Simulation summary

At the DD-r2SCANH level, Ge4Sn2SeTe5 (space group P3m1, No. 156) shows a theoretical minimum vertical band gap of 0.853 eV.

At the r2SCANh level, AlBiSe3 (space group R3m, No. 160) shows a theoretical minimum vertical band gap of 1.611 eV.

According to r2SCAN0, powellite (calcium molybdenum oxide) ([110] axis strained uniaxially by -1.5%) has a theoretical minimum vertical band gap of 6.081 eV. In experiments on unstrained CaMoO4 (tetragonal scheelite, I41/a), the band gap is 3.79 eV (powder, UV-vis diffuse reflectance).

At the HSE03 level, SOCl2 (space group P21/m) (at 2 GPa) shows a theoretical minimum vertical band gap of 4.407 eV.

According to PBEsol+D3(BJ), Al6PAs5 (space group P3m1, No. 156) (in the unit cell of Ga6PAs5) has a theoretical minimum vertical band gap of 1.745 eV.

According to WC, K4H3F (space group I4/mmm, No. 139) has a theoretical minimum vertical band gap of 3.578 eV.

According to r2SCAN, SrAgRhH6 (space group F-43m) has a theoretical minimum vertical band gap of 3.510 eV.

At the r2SCAN+D4 level, GaAl2InAsSb3 (space group Pm, No. 6) shows a theoretical minimum vertical band gap of 0.505 eV.